GGA-PBEsol run on cobalt boride (CoB) (space group P6_3/mmc) finished: volume = 7.9 Å³/atom [measured: CoB (Pnma): volume 7.86 Å³/atom (diffraction)]
HSE run on Ca2HfOS3 (space group Immm) finished: volume = 21.0 Å³/atom
HSE run on intermetallic CaLaAuIn (space group F-43m) finished: volume = 27.9 Å³/atom
GGA-PBEsol run on Tc2As3P5 (space group P1) finished: volume = 16.9 Å³/atom
rMS-RPBEl run on cesium rubidium selenide (CsRb3Se2) (space group P-4m2) finished: volume = 49.3 Å³/atom
HSE run on Ge2Sn5Si (space group Cmm2), +1.5% biaxial strain parallel to (001) finished: volume = 32.1 Å³/atom
GGA-PBEsol run on intermetallic ScZrIn (space group I4mm) finished: volume = 22.1 Å³/atom
PET-OMAD-S (machine-learned potential) run on CdGaAsS (space group R3m) finished: volume = 23.6 Å³/atom
GGA-PBEsol run on intermetallic TiNbIr6 (space group P4/mmm) finished: volume = 14.4 Å³/atom
PET-OMat-S (machine-learned potential) run on tantalum vanadium boride (TaVB4) (space group P6/mmm), m/n superlattice, m = 1, n = 1 finished: volume = 8.5 Å³/atom
SevenNet-l3i5 (machine-learned potential) run on NaZnAsO4 (space group I-4), uniaxial strain ∥ [100]: -2% finished: volume = 15.2 Å³/atom
vdW-DF2 run on niobium oxide (NbO) (space group R-3m) finished: volume = 11.9 Å³/atom [measured: NbO (Pm-3m): volume 12.44 Å³/atom (diffraction)]
GGA-PBEsol run on PtGeSi (space group P-62m) finished: volume = 16.2 Å³/atom
vdW-DF run on intermetallic La2ScCu (space group P4mm) finished: volume = 28.2 Å³/atom
GGA-PBEsol run on chalcopyrite AgAlSe2 (space group I-42d), uniaxial strain ∥ [100]: -2% finished: volume = 24.0 Å³/atom [measured: unstrained AgAlSe2 (I-42d): volume 23.83 Å³/atom (diffraction)]
PET-MAD-S 1.6 (machine-learned potential) run on thortveitite-type In2Si2O7, uniaxial strain ∥ [001]: +1% finished: volume = 12.0 Å³/atom [measured: unstrained In2Si2O7 (C2/m): volume 11.89 Å³/atom (300 K, diffraction)]
PET-OMat-S (machine-learned potential) run on tantalum tungsten molybdenum carbide (TaWMo2C4) (space group Pmm2) finished: volume = 10.7 Å³/atom
r²SCAN run on TiSiC2 (space group R3m), +1% uniaxial strain along [0001] finished: volume = 11.8 Å³/atom
GGA-PBEsol run on AlIn2Se2O2 (space group C2/m) finished: volume = 17.0 Å³/atom
DFT-LDA run on indium aluminum nitride (InAl5N6) (space group P31m) finished: volume = 11.0 Å³/atom
vdW-DF3-opt1 run on SnGeSe3 (space group R-3) finished: volume = 24.9 Å³/atom
GGA-PBEsol run on silver arsenide (Ag3As11) (space group Cm) finished: volume = 24.1 Å³/atom
MS-PBEl run on intermetallic LaTiCu2Ga (space group I-4m2) finished: volume = 18.5 Å³/atom
r2SCAN+rVV10 run on SrMg3SnN4 (space group Cm), +2.25% biaxial strain in the (001) plane finished: volume = 14.3 Å³/atom